At the MACE-MPA-0 (machine-learned potential) level, VTaSi2 (Pmm2) (remark: doubtful: it relaxed to a cell whose proportions differ from the given one's by over 8%) shows a mean atomic volume of 14.6 Å^3/atom. According to DFT (PBE), Ag2KCs3Sb2 (Pm) (biaxially strained by +3% in the (001) plane) has a mean atomic volume of 42.8 Å^3/atom. In the lab, unstrained NiSi (Pnma) shows a volume of 12.09 Å³/atom (diffraction). According to DFT (PBE), B20 nickel monosilicide (uniaxial strain ε = +1.5% along [110]) has a mean atomic volume of 11.6 Å^3/atom. According to CHGNet 0.3.0+D3(BJ) (machine-learned potential), In4Ag2LiNaS8 (C2) (biaxially strained by +3% in the (001) plane) has a mean atomic volume of 24.1 Å^3/atom. According to DFT-LDA, Cu3Ni3Sb2 (Pmm2) has a mean atomic volume of 12.8 Å^3/atom. When unstrained InP (F-43m) is measured, the volume is 25.41 Å³/atom (diffraction). According to DFT (PBE), wurtzite indium monophosphide (uniaxial strain ε = +3% along [0001]) has a mean atomic volume of 26.9 Å^3/atom. When unstrained CuP2 (P21/c) is measured, the volume is 16.14 Å³/atom (diffraction). According to DFT (PBE), copper diphosphide (P21/c) (biaxially strained by +0.5% in the (010) plane) has a mean atomic volume of 16.4 Å^3/atom. According to DFT (PBEsol), Mn5FeSn2 (Amm2) (at 15 GPa) has a mean atomic volume of 12.3 Å^3/atom.